With DFT (LDA), we obtain for trigonal CaMg₂Bi₂ [#164] (under 1 GPa pressure) a hole effective mass mh* harmonically averaged over directions of 0.124 m0. Measurements on CaMg2Bi2 (P-3m1) at ambient pressure find a hole mass of 0.46 m_e (single crystal, density-of-states mass from room-temperature Seebeck and Hall data).
Calculations on Hg2ZnS3 [P3m1] with DFT (r2SCAN) yield a hole effective mass mh* harmonically averaged over directions of 0.147 m0.
Calculations on cubic zinc(II) selenide (+1% uniaxial deformation along [001]) with DFT (PBEsol) yield a hole effective mass mh* harmonically averaged over directions of 0.215 m0, an E(ε) − E(0) of 0.310 meV atom⁻¹ and an applied uniaxial stress (σ > 0 for tension) of 0.503 GPa. As measured, unstrained ZnSe (zincblende, F-43m) has a hole mass of 0.6 m_e.
With rev-vdW-DF2, we obtain for tetragonal K₄Mg₄Sb₃P [#107] (remark: doubtful) a hole effective mass mh* harmonically averaged over directions of 0.511 m0.
Calculations on trigonal MgZnSSe [#156] (under 1.5 GPa pressure) with DFT (PBEsol) yield a hole effective mass mh* harmonically averaged over directions of 0.510 m0.
Calculations on cubic Mg₃PbSe₄ [#215] with DFT (PBEsol) yield a hole effective mass mh* harmonically averaged over directions of 0.702 m0, a polycrystalline shear modulus in the Voigt-Reuss-Hill approximation of 4.55 GPa, a Young's modulus (Voigt–Reuss–Hill average) of 13.19 GPa, an elastic stiffness constant C11 of 51.23 GPa and an elastic stiffness constant C12 of 39.22 GPa.
With DFT (PBEsol), we obtain for Cu2O [Pn-3m] a hole effective mass mh* harmonically averaged over directions of 0.345 m0. When Cu2O (Pn-3m) is measured, the hole mass is 0.58 m_e (cuprite).
Calculations on trigonal Pb₂CdTe₃ [#164] with DFT (r2SCAN) yield a hole effective mass mh* harmonically averaged over directions of 0.432 m0.
With DFT (PBEsol), we obtain for hexagonal KAs₄O₆Br [#191] a hole effective mass mh* harmonically averaged over directions of 1.015 m0.
Calculations on tetragonal AlB₂P₂As [#119] with DFT (PBEsol) yield a hole effective mass mh* harmonically averaged over directions of 0.279 m0, a polycrystalline shear modulus in the Voigt-Reuss-Hill approximation of 88.40 GPa, a Young's modulus (Voigt–Reuss–Hill average) of 214.2 GPa, an elastic stiffness constant C11 of 254.2 GPa and an elastic stiffness constant C12 of 31.65 GPa.
With WC, we obtain for trigonal Al₃PAs₂ [#156] ((101̄0) biaxial strain, ε∥ = +2%, ε⊥ = 0) a hole effective mass mh* harmonically averaged over directions of 0.265 m0.
With DFT (LDA), we obtain for hexagonal zinc(II) sulfide (under 10 GPa pressure) a hole effective mass mh* harmonically averaged over directions of 0.451 m0. When ZnS (P63mc) at ambient pressure is measured, the hole mass is 0.49 m_e (in the basal plane, top).
With DFT (PBEsol), we obtain for nantokite (cuprous chloride) a hole effective mass mh* harmonically averaged over directions of 0.696 m0, a polycrystalline shear modulus in the Voigt-Reuss-Hill approximation of 10.16 GPa, a Young's modulus (Voigt–Reuss–Hill average) of 28.92 GPa, an elastic stiffness constant C11 of 70.19 GPa, an elastic stiffness constant C12 of 58.86 GPa and an elastic stiffness constant C44 of 15.01 GPa. Experiment gives it a hole mass of 2 m_e (experimental value from a literature table), a shear modulus of 8.78 GPa (zincblende, Hill average from single-crystal stiffnesses, ultrasonic pulse), a Young's modulus of 24.8 GPa, a C11 of 45.5 GPa (cubic), a C12 of 36.2 GPa (sphalerite, 300 K) and a C44 of 13.6 GPa (single crystal, 300 K).
Calculations on monoclinic ZnCd₃Se₄ [#8] with DFT (PBEsol) yield a hole effective mass mh* harmonically averaged over directions of 0.174 m0, a polycrystalline shear modulus in the Voigt-Reuss-Hill approximation of 16.96 GPa, a Young's modulus (Voigt–Reuss–Hill average) of 46.07 GPa, a maximum phonon frequency at Γ (simulation cell) of 197.6 1/cm, a mixing enthalpy with respect to P63mc CdSe and P63mc ZnSe of 13.64 meV atom⁻¹ and a Poisson's ratio (Voigt–Reuss–Hill average) of 0.358.
Calculations on 6H-SiC [P63mc] with PBE+D3(BJ) yield a hole effective mass mh* harmonically averaged over directions of 0.626 m0. When it is measured, the hole mass is 1 m_e (6H, single overall value).
With DFT (PBEsol), we obtain for cubic perovskite caesium cadmium fluoride (+2% biaxial strain parallel to (001)) (remark: doubtful) a hole effective mass mh* harmonically averaged over directions of 0.938 m0.
With DFT (PBE), we obtain for Na2O [Fm-3m] (remark: doubtful) a hole effective mass mh* harmonically averaged over directions of 1.320 m0.
With revTPSS, we obtain for tetragonal Cd₂SSe [#115] ((001) biaxial strain, ε∥ = -2.4%, ε⊥ = 0) a hole effective mass mh* harmonically averaged over directions of 0.244 m0, an E(ε) − E(0) of 12.20 meV atom⁻¹ and an avg. in-plane stress (+ = tension) of -2.917 GPa.
Calculations on trigonal CdZnTe₂ [#156] with DFT (PBEsol) yield a hole effective mass mh* harmonically averaged over directions of 0.182 m0, a polycrystalline shear modulus in the Voigt-Reuss-Hill approximation of 17.54 GPa, a Young's modulus (Voigt–Reuss–Hill average) of 46.52 GPa, an elastic stiffness constant C11 of 67.47 GPa and an elastic stiffness constant C12 of 33.91 GPa.
Calculations on SnSiO4 [I-4] with DFT (PBEsol) (remark: doubtful) yield a hole effective mass mh* harmonically averaged over directions of 4.394 m0.
With PW91, we obtain for trigonal silicon(IV) sulfide [#154] (remark: doubtful) a hole effective mass mh* harmonically averaged over directions of 2.926 m0.
With DFT (r2SCAN), we obtain for trigonal BeZnS₂ [#156] (+2% uniaxial deformation along [0001]) a hole effective mass mh* harmonically averaged over directions of 0.562 m0.
With r²SCAN+rVV10, we obtain for B4P3N [Cm] a hole effective mass mh* harmonically averaged over directions of 0.344 m0.
Calculations on B3P2N [Imm2] with DFT (PBEsol) yield a hole effective mass mh* harmonically averaged over directions of 0.282 m0, a polycrystalline shear modulus in the Voigt-Reuss-Hill approximation of 189.9 GPa, a Young's modulus (Voigt–Reuss–Hill average) of 436.6 GPa, a maximum phonon frequency at Γ (simulation cell) of 972.5 1/cm, a mixing enthalpy with respect to F4̄3m BP and F4̄3m BN of 325.3 meV atom⁻¹ and a Poisson's ratio (Voigt–Reuss–Hill average) of 0.149.